r²SCAN+U run on Ni-diopside (NiCaSi2O6) finished: bulk modulus = 125 GPa [experiment: bulk modulus 124 GPa (single crystal, single-crystal X-ray P-V data to 7.76 GPa)]
DFT (r2SCAN) run on orthorhombic SnGaNb6 (No. 38) finished: bulk modulus = 169 GPa
DFT (r2SCAN) run on tetragonal ZnMg2Ca3 (No. 123) finished: bulk modulus = 29 GPa
DFT (r2SCAN) run on orthorhombic Al3PdRu2 (No. 65) finished: bulk modulus = 207 GPa
DFT (r2SCAN) run on Y3RuAl3Si2 (P-62m) finished: bulk modulus = 100 GPa
r²SCAN+rVV10 run on monoclinic C14H12CuN4O4 (No. 14) finished: bulk modulus = 20 GPa
DFT (r2SCAN) run on monoclinic Pt4Pd5V (No. 12) finished: bulk modulus = 218 GPa
r²SCAN+U run on Co2Fe3V(PO4)6 (P1) finished: bulk modulus = 143 GPa
DFT (r2SCAN) run on rhombohedral Sn2Ag2Mg2La (No. 166) finished: bulk modulus = 65 GPa
DFT (r2SCAN) run on tetragonal Zn2Ir2Cr (No. 139) finished: bulk modulus = 194 GPa
r²SCAN+rVV10 run on monoclinic Al2MgBa2As4 (No. 12) finished: bulk modulus = 51 GPa
DFT (r2SCAN) run on tetragonal Pt6HfY (No. 123) finished: bulk modulus = 214 GPa
DFT (r2SCAN) run on tetragonal MgAs2 (No. 98) finished: bulk modulus = 42 GPa
r²SCAN+rVV10 run on Y6PdBr10 (P-1) finished: bulk modulus = 23 GPa
DFT (r2SCAN) run on tetragonal In6MgLa (No. 123) finished: bulk modulus = 49 GPa
DFT (r2SCAN) run on hexagonal Al3IrRh2Zr3 (No. 189) finished: bulk modulus = 164 GPa
DFT (r2SCAN) run on cubic ZnMg3N (No. 221) finished: bulk modulus = 79 GPa
DFT (r2SCAN) run on BaPtGa3 (I4mm) finished: bulk modulus = 71 GPa
DFT (r2SCAN) run on tetragonal ZnMnHf2 (No. 123) finished: bulk modulus = 143 GPa
r²SCAN+rVV10 run on monoclinic In3Y2LaTe6 (No. 12) finished: bulk modulus = 33 GPa
DFT (r2SCAN) run on orthorhombic InMg3Y2 (No. 69) finished: bulk modulus = 49 GPa
DFT (r2SCAN) run on monoclinic PdLa2CaO6 (No. 14) finished: bulk modulus = 147 GPa
DFT (r2SCAN) run on Mg8Pd2Zn (C2/m) finished: bulk modulus = 54 GPa
r²SCAN+U run on trigonal NiBa3Sb2O9 (No. 164) finished: bulk modulus = 141 GPa
r²SCAN+rVV10 run on tetragonal InBa3Se4Cl (No. 140) finished: bulk modulus = 39 GPa
DFT (r2SCAN) run on orthorhombic TiY2SrN4 (No. 63) finished: bulk modulus = 133 GPa
DFT (r2SCAN) run on monoclinic RuLa4Ge (No. 15) finished: bulk modulus = 36 GPa
DFT (r2SCAN) run on hexagonal Al3Ga2IrSc3 (No. 189) finished: bulk modulus = 110 GPa
DFT (r2SCAN) run on orthorhombic TlF3 (thallic fluoride) (No. 62) finished: bulk modulus = 74 GPa
r²SCAN+rVV10 run on tetragonal La4As3Se (No. 139) finished: bulk modulus = 74 GPa
DFT (r2SCAN) run on rhombohedral Cu3TeS3F (No. 160) finished: bulk modulus = 67 GPa
DFT (r2SCAN) run on Ti3Ta3Sn2 (R32) finished: bulk modulus = 147 GPa